DFT results

DFT-r2SCAN predicts that Ge2TcO6 (P1) has a calculated band-gap energy of 1.2 eV.
DFT-HSE06 predicts that ordered Hg₀.₅Cd₀.₅O (R3̄m) has a Heyd–Scuseria–Ernzerhof (HSE06) bulk modulus B of 88 GPa, a shear modulus (HSE06) of 15 GPa and a HSE06 Young's modulus of 43 GPa.
r2SCAN+U predicts that MnO (Pca2₁) has a cell volume per atom of 13 Å³/atom. When MnO (Fm-3m) is measured, the volume is 11.02 Å³/atom (diffraction).
DFT-r2SCAN predicts that CaRh₂O₄ (Pnma) has a formation enthalpy of -1.6 eV atom⁻¹.
DFT-HSE06 predicts that Al₆MoO₁₂ (R3̄) has a HSE06 Young's modulus of 413 GPa, a shear modulus (HSE06) of 168 GPa and a bulk modulus of 258 GPa.
r2SCAN+U+rVV10 gives CdMnGeO₄ (Imma) a compression modulus of 158 GPa.
DFT-r2SCAN gives BaCo₂SnN₂ (Pmmm) a formation enthalpy of -0.1 eV atom⁻¹.
DFT-r2SCAN gives SrMo₂O₆ (P2₁/c) a calculated direct gap Eg^dir of 1.52 eV.
DFT-PBEsol gives Cr₆CN₃ (R3) a mass per unit volume of 6.83 g/cm³, an energy above the convex hull of competing phases of 51 meV/atom and a total density of states (TDOS) at EF of 0.98 per eV per atom.
DFT-r2SCAN gives SrNi2C2 (Cmmm) a net magnetic moment μ of 0.0 Bohr magnetons per atom.
r2SCAN+U gives Cu₂ZnO₄ (Fd3̄m) a cell volume per atom of 10 Å³/atom.
DFT-r2SCAN gives FeNi₂Au (Cmcm) a magnitude of the spin polarization at the Fermi level of 48 %.
G₀W₀@HSE06 gives MnZrO3 (R3c) (start: HSE06) a QP energy gap Eg from HSE06-based G0W0 of 5.37 eV, a minimum spin-conserving direct band gap (HSE06+G0W0) of 5.39 eV, an energy separation between spin-up and spin-down conduction band minima from one-shot GW on HSE06 of 0.00 eV and a valence band edge spin splitting (HSE06+G0W0) of 0.00 eV.
r2SCAN+rVV10 predicts that Mg₂Fe₂Se₅ (Pbcm) has a cell volume per atom of 22 Å³/atom.
DFT-HSE06 gives polar orthorhombic HfO₂ (Pca2₁) a calculated direct gap Eg^dir of 6.33 eV and a calculated band gap with SOC of 6.05 eV. Experiment gives HfO2 (monoclinic, P21/c) a smallest direct gap of 5.61 eV (powder, 300 K, diffuse reflectance). Experiment gives HfO2 (phase not stated) a band gap of 6.0 eV.
DFT-r2SCAN gives Ca₂Cu₂Te₃ (C2/m) (spin polarisation off) a mass per unit volume of 5.23 g/cm³ and a cohesion energy of 3.79 eV atom⁻¹.